First-principles data

According to r2SCAN, monoclinic Cr₅Te₈ has a magnetic moment per atom of 1.11 μB per atom. In experiments on CrTe1.6 (alloy, C2/m), the saturation moment per atom is 0.9231 μB (saturation magnetization). According to SOGGA11, Co₄CuIn₃ [P3m1] has a magnetic moment per atom of 0.69 μB per atom. At the PBEsol level, TaVPd₄Ni₂ [C222] shows a magnetic moment per atom of 0.06 μB per atom. According to HSE06, Fe₇Sn [I4/mmm] has a magnetic moment per atom of 2.41 μB per atom. At the PBEsol+SOC level, Zn₃PrBi₂ [P3̄m1] (with the lattice vectors of Li₃PrBi₂) shows a magnetic moment per atom of 0.38 μB per atom. According to r2SCAN+SOC, Mn₂Co₄AlGe [P4/mmm] has a magnetic moment per atom of 1.14 μB per atom. According to LDA, LaFeO₃ (lanthanum ferrite) [R3̄c] (spin spiral, turn angle 90°) has a magnetic moment per atom of 0.00 μB per atom. In the lab, LaFeO3 (orthorhombic perovskite, Pnma) shows a saturation moment per atom of 0.0088 μB (single crystal, in a saturating field, weak ferromagnetic moment of canted antiferromagnet, bulk). At the PBEsol level, GdMnSi [P4/nmm] (ε_biax = +0.5% in the (100) plane) shows a magnetic moment per atom of 3.08 μB per atom. As measured, unstrained GdMnSi (PbFCl type, P4/nmm) has a saturation moment per atom of 1.7 μB (77 K, magnetisation). According to PBEsol, Gd2Mn2O7 [C2/m] (-3.6% uniaxial strain along [100], other dimensions held) has a magnetic moment per atom of 1.82 μB per atom. According to r2SCAN-L, LiZrCoSi [F4̄3m] (with the lattice vectors of LiZrIrSi) has a magnetic moment per atom of 0.00 μB per atom. According to LAK, CrRuFe₂P₄ [Pm] has a magnetic moment per atom of 0.29 μB per atom. At the PBEsol level, TiCoCuZn [F-43m] shows a magnetic moment per atom of 0.05 μB per atom.